Calculated properties

When Ru2YP2 [I4/mmm, no. 139] (+1.12% shear strain between [100] and [001]) is calculated with PET-OMat-S (machine-learned potential) (remark: without LO-TO splitting), the top optical phonon is 409 cm-1.

We ran HSEsol+SOC on HfNb2TaN4 [Pmm2, no. 25] and found that its volume is 10.7 Å³/atom.

When Co4Ca2B4ON [Cmmm, no. 65] (+2.4% uniaxial strain along [100]) is calculated with CHGNet 0.3.0 (machine-learned potential), the energy relative to the unstrained cell is 2.363 meV/atom and the uniaxial stress, positive in tension is 3.004 GPa.

We ran DFT-PBEsol on Sn3RhIr2Mg3 [P-62m, no. 189] (on the lattice of Mg3Ir2RhGa3) and found that its density of states within about 0.2 eV of the Fermi level is 0.382 states/eV per atom.

Experimentally, unstrained FeB (Pnma) has a volume of 8.23 Å³/atom (300 K, diffraction). We ran mBEEF on FeB [Cmcm] (+2.4% biaxial strain in the (001) plane) and found that its volume is 8.3 Å³/atom.

We ran DFT-PBEsol on AgPt2Ta [I4/mmm, no. 139] (on the lattice of HfPt2Ag) and found that its resistivity times mean free path, ρλ (in the basal plane) is 22.89 10⁻¹⁶ Ω m² and its resistivity times mean free path, ρλ (along c) is 18.34 10⁻¹⁶ Ω m².

We ran LAK on Na4K4SOSe2 [I4mm, no. 107] and found that its theoretical band gap is 2.56 eV.

When Al5In2P3As4 [R3m, no. 160] is calculated with DFT (LDA), the volume is 22.7 Å³/atom.

When AlKSbH [R3m, no. 160] (-2% biaxial strain in the (0001) plane) is calculated with DFT (r2SCAN), the theoretical smallest direct gap is 2.599 eV.

When K2TeBr4 [I4/mmm, no. 139] is calculated with WC, the theoretical band gap is 1.61 eV.

When tetrafluorogermane [I-43m, no. 217] is calculated with vdW-DF3-opt1, the lowest optical phonon at the zone centre (negative if imaginary) is 134.9 cm⁻¹.

We ran DFT-PBEsol on Rb2InGaS4 [P2/m] and found that its volume is 23.4 Å³/atom.

When RhCuAg3 [Cm] is calculated with DFT (r2SCAN), the mean distance from Cu to its 12 nearest neighbours is 2.786 Å and the mean distance from Ag to its 12 nearest neighbours is 2.799 Å.

When Pt2Ru4WTa [C2/m, no. 12] is calculated with r2SCAN+SOC, the energy of formation is -0.29 eV/atom.

When InTaO4 [Pnc2] is calculated with DFT-PBEsol, the theoretical smallest direct gap is 3.449 eV.

When Sb3AlAs4 [P3m1] (on the lattice of In3AlAs4) is calculated with mTASK, the density of states within about 0.2 eV of the Fermi level is 0.401 states/eV per atom.

When CuAg2Sn [I4/mmm] is calculated with hybrid DFT (HSE06), the bulk modulus is 86 GPa.

We ran rVV10 on Ir4SO3Cl4 [P3m1, no. 156] and found that its volume is 16.6 Å³/atom.

Measurements on HgSe (tiemannite, F-43m) find a density of 8.266 g/cm³. When HgSe [Pmmn] is calculated with DFT-PBEsol, the lattice constant a is 4.338 Å, the lattice constant b is 13.58 Å, the lattice constant c is 6.414 Å, the density is 7.372 g/cm³ and the mean distance to the nearest neighbour is 2.624 Å.

We ran hybrid DFT (HSE06) on Fr3YF6 [I4/m] and found that its theoretical smallest direct gap is 7.578 eV.

We ran rev-vdW-DF2 on HgB2C8As8 [P-3m1, no. 164] and found that its lowest optical phonon at the zone centre (negative if imaginary) is -36.77 cm⁻¹.

Experimentally, unstrained Al2S3 (wurtzite) has a band gap of 4.1 eV (298 K). We ran vdW-DF on aluminium sulphide [P3m1, no. 156] (on the lattice of Al2Se3) and found that its theoretical band gap is 1.95 eV.

When TiSi3C4 [R3m] (at 4 GPa) is calculated with DFT (r2SCAN), the lowest optical phonon at the zone centre (negative if imaginary) is 114.5 cm⁻¹, the mean lattice thermal conductivity at 300 K is 143.2 W/(m K), the lattice thermal conductivity across the c axis at 300 K is 191.5 W/(m K) and the mean lattice thermal conductivity at 300 K with a single isotope of each element is 164.7 W/(m K).

When NiYP2 [I-4m2, no. 119] is calculated with TM, the volume is 16.3 Å³/atom.